We ran DFT-PBE on monoclinic Al2ScN3 (space group Cm) ([100] axis strained by +2.4%, remaining dimensions unchanged) and found that its mean distance to the nearest neighbour is 1.946 Å, its shortest distance from Sc to its first shell of neighbours is 2.037 Å and its longest distance from Sc to its first shell of neighbours is 2.159 Å.

When orthorhombic Zr2SeS (space group Imm2) (with the lattice vectors of Ti2SeS) is calculated with DFT-PBEsol, the density of states within about 0.2 eV of the Fermi level is 0.134 states/eV per atom.

We ran rev-vdW-DF2 on monoclinic Ge4SSe2Te (space group Pm) and found that its hole mass (harmonic mean over directions) is 0.536 m_e.

We ran DFT-PBEsol on SiO2 (space group Ama2) and found that its lowest optical phonon at the zone centre (negative if imaginary) is 36.28 cm⁻¹, its mean electronic relative permittivity is 2.204 and its long-wavelength refractive index (mean over directions) is 1.485. In the lab, SiO2 (amorphous) shows a refractive index of 1.46 (infrared). In the lab, SiO2 (α-quartz, P3121) shows an electronic permittivity of 2.4.

We ran DFT (LDA) on hexagonal MoVN2 (space group P-6m2) (+2% (0001) biaxial strain) and found that its volume is 9.3 Å³ per atom.

We ran DFT-HSE06 on a two-dimensional (2D) nanosheet of TiHf3Se8 (uniaxial strain of -0.5% in the sheet plane, transverse to the shortest primitive vector) and found that its electron affinity is 5.02 eV.

We ran DFT-r2SCAN on clinoenstatite (magnesium metasilicate) (-1.6% (010) biaxial strain) and found that its lattice constant a is 9.225 Å, its lattice constant b is 8.922 Å, its lattice constant c is 5.083 Å, its density is 3.275 g/cm³, its mean distance to the nearest neighbour is 1.686 Å and its shortest distance from O to its first shell of neighbours is 1.585 Å. In the lab, MgSiO3 (P21/c) shows a = 9.607, b = 8.815, c = 5.169 Å (299 K, X-ray powder diffraction, on the paper's own axes). In the lab, unstrained MgSiO3 (monoclinic, P21/c) shows a density of 3.28 g/cm³.

When halite (table salt) is calculated with DFT-r2SCAN, the density is 2.234 g/cm³, the lattice constant a is 5.580 Å and the mean distance from the Na site to its 6 nearest neighbours is 2.790 Å. Experimentally, NaCl (Fm-3m) has a density of 2.16 g/cm³ (face-centred cubic) and a = 5.643 Å.

We ran DFT-PBE on tetragonal VHfN2 (space group P4/mmm) (spin-unpolarized) and found that its density of states within about 0.4 eV of the Fermi level is 0.726 states/eV per atom.

We ran r²SCAN+rVV10 on cubic PbGe (space group F-43m) and found that its formation energy is 0.26 eV per atom.

We ran EAM (force field) on tetragonal Ag2CuCo (space group P4/mmm) and found that its elastic constant C44 is 65.21 GPa.

We ran DFT (LDA) on alpha-copper indium diselenide (remark: doubtful: it includes the strain energy of another functional's geometry) and found that its formation energy is -0.41 eV per atom. Experimentally, it has a formation enthalpy of -200 kJ/mol.